{"formula": "ordered AlP0.5As0.5", "sg": "P3m1", "xc": "GFN1-xTB (tight binding)", "mean atomic volume [A^3/atom]": 21.4}
{"formula": "LaLuO3", "sg": "P3m1", "case": "-0.8% biaxial strain in the (0001) plane", "xc": "DFT (PBE)", "length of lattice vector a [angstrom]": 3.734, "c [angstrom]": 6.048, "density ρ [g/cc]": 8.228, "longest Lu–neighbour distance in the first coordination sphere [angstrom]": 2.185, "lattice strain Δd/d0 of the (0001) planes [%]": 0.871}
{"formula": "Li2PbO3", "sg": "C2/c", "xc": "DFT (PBEsol)", "mean distance between the lead site and the 6 closest atoms [angstrom]": 2.178}
{"formula": "Cu2ZnGeSe4", "sg": "I-4", "case": "-1.5% biaxial strain in the (001) plane", "xc": "DFT (PBE)", "remark": "doubtful: the gap is so narrow that the bands may be crossed or inverted", "computed band gap [eV]": 0.13, "experiment": "unstrained Cu2ZnGeSe4 (I-4): band gap = 1.38 eV (powder, diffuse reflectance)"}
{"formula": "Cr3Fe3Sn2", "sg": "P-6m2", "case": "-1% uniaxial strain along [0001]", "xc": "DFT (PBE)", "length of lattice vector a [angstrom]": 5.516, "c [angstrom]": 4.304, "density ρ [g/cc]": 8.213, "average nearest-neighbor distance ⟨dNN⟩ [angstrom]": 2.476, "minimum first-shell distance around Sn [angstrom]": 2.764, "longest Sn–neighbour distance in the first coordination sphere [angstrom]": 2.842}
{"formula": "WVSeTe3", "sg": "P3m1", "case": "+1.2% biaxial strain in the (0001) plane", "xc": "DFT-LDA", "remark": "doubtful", "D(E) averaged from about 0.2 eV below to about 0.2 eV above EF [states/eV per atom]": 0.396, "electron spin polarization in an energy window around EF [%]": -9.43}
{"formula": "SnSe", "case": "sheet", "xc": "HSE03", "computed lowest direct band-gap energy E_dir [eV]": 1.045}
{"formula": "Hf3TaFe8", "sg": "P3m1", "xc": "DFT (PBE)", "computed band gap [eV]": 0.00}
{"formula": "ordered Ge0.25Si0.75O2", "sg": "C2", "case": "-0.8% biaxial strain in the (100) plane", "xc": "DFT (PBEsol)", "computed band gap [eV]": 4.77}
{"formula": "ordered Na0.5Li2.5Bi", "sg": "P3m1", "xc": "DFT (PBEsol)", "remark": "doubtful", "average electron effective mass [mₑ]": 0.30}
{"formula": "PtCu3", "sg": "C2/m", "case": "-1.5% biaxial strain in the (100) plane", "xc": "r2SCAN meta-GGA", "longest Cu–neighbour distance in the first coordination sphere [angstrom]": 2.691, "lattice strain Δd/d0 of the (100) planes [%]": 1.280}
{"formula": "ScPO4", "sg": "I-4", "xc": "DFT (PBEsol)", "min. optical phonon freq. at Γ (imag. as negative) [cm⁻¹]": 14.80, "direction-averaged optical dielectric constant": 2.290, "zero-frequency electronic refractive index (directional average)": 1.513, "Δn (ne − no)": 0.000}
{"formula": "Ba3Re2MnO9", "sg": "P6_3/mmc", "xc": "PBE+U", "largest single-site spin moment (m_max) [μ_B]": 4.560}
{"formula": "ScTaPd2Si2", "sg": "R3m", "xc": "BLYP", "computed lowest direct band-gap energy E_dir [eV]": 1.230}
{"formula": "K3ScI6", "sg": "Fm-3m", "xc": "SevenNet-0 (machine-learned potential)", "mean atomic volume [A^3/atom]": 48.5}
{"formula": "ordered ScIn0.5Ga0.5O3", "sg": "P-6m2", "xc": "MACE-MPA-0 (machine-learned potential)", "VRH shear modulus G [GPa]": 62.86, "Hill Young's modulus EH [GPa]": 167.0, "stiffness matrix element C11 [GPa]": 248.5, "stiffness matrix element C12 [GPa]": 153.8, "stiffness matrix element C13 [GPa]": 110.0, "stiffness matrix element C33 [GPa]": 226.7}